Simulation summary

| Compound | Symmetry | Case | Theory | Remark | Result | measured |
|---|---|---|---|---|---|---|
| HfAg3NaTe4 | P-43m | +0.8% strain applied along the [001] axis | GLLB-SC | - | CBM effective mass 0.35 m_0 | - |
| Ta5VCo10 | Immm | -1.5% biaxial strain in the (001) plane | r²SCAN | doubtful: it relaxed to a cell whose proportions differ from the given one's by over 8% | total magnetic moment per atom 0.56 μB/atom | - |
| Cu3ZnAl2 | Imma | -3.6% biaxial strain in the (001) plane | r²SCAN | - | unit cell dimension a 3.983 angstrom; unit-cell parameter b 5.737 angstrom; c 12.71 angstrom; density 7.088 g cm⁻³; nearest-neighbor distance averaged over all atoms 2.450 angstrom; distance from zinc to the closest atom in its first coordination shell 2.467 angstrom | - |
| Nb3Ba2O8 | C2/m | - | PET-OMat-S (machine-learned potential) | - | V/N 16.2 Å³ per atom | - |
| SnCd2MgO4 | Imm2 | - | HSE06 | doubtful: it includes the strain energy of another functional's geometry | ΔE_f -1.25 eV atom⁻¹ | - |
| VAsO5 | P4/nmm | - | SevenNet-0+D3(BJ) (machine-learned potential) | - | lowest zone-center optical phonon frequency (negative if imaginary) -81.26 cm-1 | - |
| MnSO4 | Cmcm | - | LDA+U | - | largest atomic spin magnetic moment 4.644 μB | ordered moment = 4.8 μB (for Mn, 4.2 K, neutron powder diffraction) |
| ordered Ta0.5Nb0.5C | C2/m | - | r²SCAN | - | unit cell dimension a 10.49 angstrom; unit-cell parameter b 3.167 angstrom; c 8.938 angstrom; density 11.04 g cm⁻³; nearest-neighbor distance averaged over all atoms 2.218 angstrom; lattice angle β of the conventional cell 115.2 degrees | - |